Crystal; Symmetry; Functional; Remark; Result; expt.
Rb2BeF4 (rubidium beryllium fluoride); Fddd; r²SCAN; -; "volumetric mass density 3.34 g/cc; decomposition energy ΔE_d (compound minus competing phases) 59 meV per atom; atomisation energy per atom 4.51 eV/atom"; -
MgIn2S4 (magnesium indium sulfide); P3m1; HSE06 with spin-orbit coupling; -; calculated electronic band gap 0.47 eV; -
Y2ScH3Te3; P-62m; G₀W₀@r2SCAN; -; "minimum direct G0W0 band gap (r2SCAN starting point) 2.19 eV; energy of the minimum direct gap above E_g in r²SCAN-based G₀W₀ 0.03 eV"; -
LiCaC2N; Pnma; r2SCAN+rVV10; -; cell volume per atom 12.6 Å^3/atom; -
GeH4; C2221; r2SCAN+D4; -; ΔE_f 0.23 eV/atom; -
SrPb2(PF6)F5; P1; LDA; -; cell volume per atom 14.2 Å^3/atom; -
Mn2Rh4GaGe (manganese rhodium gallium germanide); P4/nmm; r²SCAN; -; "volumetric mass density 10.08 g/cc; decomposition energy ΔE_d (compound minus competing phases) 6 meV per atom; atomisation energy per atom 5.02 eV/atom; N(E_F) 0.17 per eV per atom"; -
RbBeP (rubidium beryllium phosphide); C2/m; r2SCAN+rVV10; -; cell volume per atom 24.2 Å^3/atom; -
TaNi2 intermetallic; Fd-3m; r²SCAN; -; cell volume per atom 12.7 Å^3/atom; TaNi2 (I4/mmm): volume = 13.11 Å³/atom (diffraction)
LiBaVO4 (lithium barium vanadium oxide); P63; r2SCAN+rVV10; -; total magnetic moment per atom 0.00 μ_B/atom; -
Na3Mg2PBr4; R-3m; G0W0 with the Bethe-Salpeter equation (from r2SCAN); -; "lowest direct excitonic transition energy from G₀W₀ and the Bethe–Salpeter equation 3.87 eV; calculated excitonic binding energy entering the optical bandgap 0.41 eV"; -
UTi2O6 (uranium titanium oxide); C2/m; r2SCAN+U; the magnetic order is undecided; "largest atomic magnetic moment 1.68 Bohr magnetons; magnetization 0.21 T; energy change from FM to the most stable non-FM ordering 0.0 meV per magnetic atom"; -